Simulation summary

| formula | symmetry | system | method | remark | result | expt. |
|---|---|---|---|---|---|---|
| 2H-SiC | P63mc | +1% biaxial strain in the (10-10) plane | PBEsol | - | c-axis lattice parameter 5.098 Å; density 3.166 g/cm^3; average nearest-neighbor distance 1.887 Å; d$_{min}$(Si–first shell) 1.887 Å; maximum first-shell Si–neighbour separation r$_{max}$ 1.913 Å; ε$_{zz}$ (z normal to the (10$\bar{1}$0) plane) -0.317 % | unstrained SiC (2H wurtzite, P63mc): density 3.2 g/cm³ (single crystal, X-ray density, X-ray diffraction); unstrained SiC (2H, P63mc): a = 3.076, c = 5.058 Å |
| RbN$_3$ | P4/mmm | +1.5% biaxial strain in the (100) plane | r²SCAN | - | c-axis lattice parameter 5.656 Å; density 2.660 g/cm^3; average nearest-neighbor distance 1.667 Å; d$_{min}$(N–first shell) 1.183 Å; maximum first-shell N–neighbour separation r$_{max}$ 1.183 Å | unstrained RbN3 (tetragonal, I4/mcm): density 2.79 g/cm³ (298 K) |
| Zr2CN | R3m | - | PBEsol | doubtful | c-axis lattice parameter 17.19 Å | - |
| AlBN2 | P3m1 | -1.2% biaxial strain in the (10-10) plane | PBEsol | - | c-axis lattice parameter 4.613 Å; density 3.375 g/cm^3; average nearest-neighbor distance 1.628 Å; d$_{min}$(N–first shell) 1.507 Å; maximum first-shell N–neighbour separation r$_{max}$ 1.872 Å; ε$_{zz}$ (z normal to the (10$\bar{1}$0) plane) 0.907 % | - |
| ordered In$_{0.5}$Al$_{0.5}$P | P$\bar{4}$m2 | +1.6% biaxial strain in the (100) plane | PBEsol | - | c-axis lattice parameter 5.756 Å; density 3.639 g/cm^3; average nearest-neighbor distance 2.434 Å; d$_{min}$(P–first shell) 2.392 Å; maximum first-shell P–neighbour separation r$_{max}$ 2.552 Å; ε$_{zz}$ (z normal to the (100) plane) -1.036 % | - |
| BAs | P$\bar{6}$m2 | - | rev-vdW-DF2 | doubtful | c-axis lattice parameter 7.449 Å | - |
| GaAl$_2$N$_3$ | I4/mmm | -2.25% biaxial strain in the (100) plane | PBEsol | - | c-axis lattice parameter 12.07 Å; density 5.476 g/cm^3; average nearest-neighbor distance 1.992 Å; d$_{min}$(Ga–first shell) 2.041 Å; maximum first-shell Ga–neighbour separation r$_{max}$ 2.043 Å; ε$_{zz}$ (z normal to the (100) plane) 0.859 % | - |
| CdCl2-type CdBr$_2$ | - | +4.5% uniaxial strain along [11-20] | PBE+D3(BJ) | - | c-axis lattice parameter 18.62 Å; density 5.106 g/cm^3; average nearest-neighbor distance 2.759 Å; d$_{min}$(Br–first shell) 2.759 Å; maximum first-shell Br–neighbour separation r$_{max}$ 2.838 Å; average transverse strain -1.401 % | unstrained CdBr2 (CdCl2 type, R-3m): c = 18.67 Å; unstrained CdBr2 (R-3m): density 5192 kg/m³, or 5.192 g/cm³ (298 K) |
| HfSiC$_2$ | P$\bar{4}$m2 | -3% uniaxial strain along [100] | PBEsol | - | c-axis lattice parameter 4.858 Å; density 7.532 g/cm^3; average nearest-neighbor distance 1.972 Å; d$_{min}$(C–first shell) 1.911 Å; maximum first-shell C–neighbour separation r$_{max}$ 2.133 Å; average transverse strain 0.674 % | - |
| KO3Cl phase II | R3m | - | r²SCAN | doubtful | c-axis lattice parameter 8.345 Å | - |
| ordered In$_{0.5}$Al$_{0.5}$N | P3m1 | -2.4% biaxial strain in the (10-10) plane | PBEsol | - | c-axis lattice parameter 5.323 Å; density 5.619 g/cm^3; average nearest-neighbor distance 1.932 Å; d$_{min}$(N–first shell) 1.846 Å; maximum first-shell N–neighbour separation r$_{max}$ 2.147 Å; ε$_{zz}$ (z normal to the (10$\bar{1}$0) plane) 1.983 % | - |
| CaC2-type BaO$_2$ | - | at 10 GPa | PBEsol | doubtful | c-axis lattice parameter 6.523 Å | BaO2 (I4/mmm) at ambient pressure: a = 3.811, c = 6.822 Å (diffraction) |